Formula & Space group & Theory & Result & experimental value \\
\hline
MoO$_{4}$Sn & Pnna, No. 52 & HSE06 & calculated smallest direct gap 1.99 eV & - \\
alpha-F$_{2}$Kr & - & rev-vdW-DF2 & calculated smallest direct gap 2.92 eV & - \\
Cu$_{4}$MgNb$_{2}$Te$_{8}$ & P$\bar{4}$m2, No. 115 & HSE06 & calculated smallest direct gap 1.42 eV & - \\
Al$_{2}$BeSe$_{4}$ & I$\bar{4}$2m, No. 121 & HSE06 & calculated smallest direct gap 3.36 eV & - \\
GeO$_{8}$S$_{2}$ & C2/c, No. 15 & HSE06 & calculated smallest direct gap 6.13 eV; calculated fundamental gap including spin–orbit effects 6.07 eV & - \\
AlNaO$_{2}$ & Pbca, No. 61 & HSE06 & calculated smallest direct gap 5.76 eV & - \\
BiGeInSnTe$_{6}$ & P$\bar{3}$, No. 147 & HSE06 & calculated smallest direct gap 1.27 eV & - \\
GaP & - & HSE06 & calculated smallest direct gap 2.79 eV; calculated fundamental gap including spin–orbit effects 2.23 eV & smallest direct gap 2.8 eV, band gap 2.26 eV (300 K) \\
Os$_{2}$SnZr & Fm$\bar{3}$m, No. 225 & HSE06 & calculated smallest direct gap 1.20 eV & - \\
Hg3Cd5As4Br4 & P2/m & HSE06 & calculated smallest direct gap 1.74 eV & - \\
Be$_{19}$CrO$_{20}$ & P4$_{2}$/mmc, No. 131 & r2SCAN+U & calculated smallest direct gap 2.46 eV & - \\
Zn(OH)$_{2}$·H$_{2}$O & R3, No. 146 & HSE06 & calculated smallest direct gap 5.49 eV & - \\
KO$_{8}$Re$_{2}$Tl & P$\bar{1}$, No. 2 & HSE06 & calculated smallest direct gap 4.22 eV & - \\
B$_{3}$LiN$_{2}$O$_{2}$ & P2$_{1}$/m, No. 11 & HSE06 & calculated smallest direct gap 4.12 eV; theoretical density 1.96 g/cm3; formation energy ΔE$_{cp}$ relative to the most competing phases 123 meV/atom & - \\
HgO$_{6}$SrTi$_{2}$ & P4$_{2}$mc, No. 105 & r2SCANh & calculated smallest direct gap 3.48 eV; calculated fundamental gap including spin–orbit effects 3.31 eV; theoretical density 6.87 g/cm3; formation energy ΔE$_{cp}$ relative to the most competing phases 36 meV/atom & - \\
Cs2LiPO4 & Cmc21 & HSE06 & calculated smallest direct gap 6.29 eV & - \\
Bi$_{2}$MgO$_{9}$PbTi$_{2}$ & P3c1, No. 158 & HSEsol & calculated smallest direct gap 3.99 eV; calculated fundamental gap including spin–orbit effects 3.60 eV; theoretical density 8.09 g/cm3 & - \\
MgO$_{5}$Ti$_{2}$ & C2/c, No. 15 & HSE06 & calculated smallest direct gap 4.50 eV & MgO5Ti2 (Cmcm): band gap 3.6 eV (298 K) \\
Ga$_{3}$Mo$_{4}$Se$_{11}$ & P321, No. 150 & HSE06 & calculated smallest direct gap 1.98 eV; calculated fundamental gap including spin–orbit effects 1.84 eV; theoretical density 5.36 g/cm3; formation energy ΔE$_{cp}$ relative to the most competing phases 0 meV/atom & - \\
AgGaSi2As4 & I-4 & HSE06 & calculated smallest direct gap 0.90 eV; calculated fundamental gap including spin–orbit effects 0.83 eV & - \\
Mo$_{3}$O$_{20}$Ti$_{4}$Zn$_{3}$ & P2/c, No. 13 & r2SCANh & calculated smallest direct gap 3.62 eV; calculated fundamental gap including spin–orbit effects 3.62 eV; theoretical density 5.22 g/cm3; formation energy ΔE$_{cp}$ relative to the most competing phases 6 meV/atom & - \\
Cu$_{3}$Ge$_{3}$P$_{6}$Sn$_{2}$ & I$\bar{4}$3m, No. 217 & HSE06 & calculated smallest direct gap 0.62 eV; theoretical density 5.23 g/cm3; formation energy ΔE$_{cp}$ relative to the most competing phases 62 meV/atom & - \\
In$_{2}$RbSe$_{4}$Tl & P4/nbm, No. 125 & HSE06 & calculated smallest direct gap 2.59 eV & - \\
NiO$_{8}$Pd$_{3}$ & R$\bar{3}$m, No. 166 & r2SCANh & calculated smallest direct gap 2.55 eV; theoretical density 5.80 g/cm3 & - \\
Li3NbO4 & I-43m & HSE06 & calculated smallest direct gap 5.50 eV & - \\
Sn3GeS4 & R3 & r2SCANh & calculated smallest direct gap 2.43 eV; calculated fundamental gap including spin–orbit effects 2.35 eV; theoretical density 4.36 g/cm3; formation energy ΔE$_{cp}$ relative to the most competing phases 59 meV/atom & Ge0.25Sn0.75S (Pnma): smallest direct gap 1.31 eV (nanostructure, diffuse reflectance), band gap 1.27 eV (nanostructure, diffuse reflectance) \\
PoO2 & Pa-3 & HSE06 & calculated smallest direct gap 2.83 eV & - \\
Al$_{2}$CdN$_{4}$Si & Pmn2$_{1}$, No. 31 & HSE06 & calculated smallest direct gap 4.02 eV; calculated fundamental gap including spin–orbit effects 3.75 eV & - \\
As$_{2}$AuLiMg$_{2}$ & I$\bar{4}$2d, No. 122 & HSE06 & calculated smallest direct gap 0.77 eV; theoretical density 5.63 g/cm3; formation energy ΔE$_{cp}$ relative to the most competing phases 59 meV/atom & - \\
O$_{6}$PoTi$_{2}$ & C2/m, No. 12 & r2SCANh & calculated smallest direct gap 3.23 eV; calculated fundamental gap including spin–orbit effects 1.71 eV; theoretical density 6.01 g/cm3; formation energy ΔE$_{cp}$ relative to the most competing phases 14 meV/atom & - \\
Ca$_{2}$O$_{7}$Ta$_{2}$ & P2$_{1}$, No. 4 & HSE06 & calculated smallest direct gap 4.94 eV & - \\
Ba$_{2}$O$_{9}$Re$_{2}$ & Pnma, No. 62 & r2SCAN & calculated smallest direct gap 2.65 eV & - \\